YS2 (space group C2/m, no. 12), at 600 kelvin / r²SCAN / lattice thermal conductivity along the a axis 4.4 W/(m K) / lattice contribution to the b-axis thermal conductivity 3.5 W/(m K) / lattice thermal conductivity κl in the c direction 3.8 W/(m K)
GaTe (space group R3m, no. 160), at 300 kelvin / r²SCAN+rVV10 / lattice heat conductivity 12 W/(m K) / κL (isotopically pure) 12 W/(m K) / lattice thermal conductivity at a grain size of 100 nm 5.7 W/(m K) / phonon thermal diffusivity 9.1 mm²/s / isochoric heat capacity per unit volume 1.31 MJ/(m³ K) / mode-heat-capacity-weighted average anharmonic linewidth as a percentage of frequency 0.64 [experiment: GaTe (C2/m): thermal conductivity 8 W/(m K) (single crystal, 300 K, laser flash)]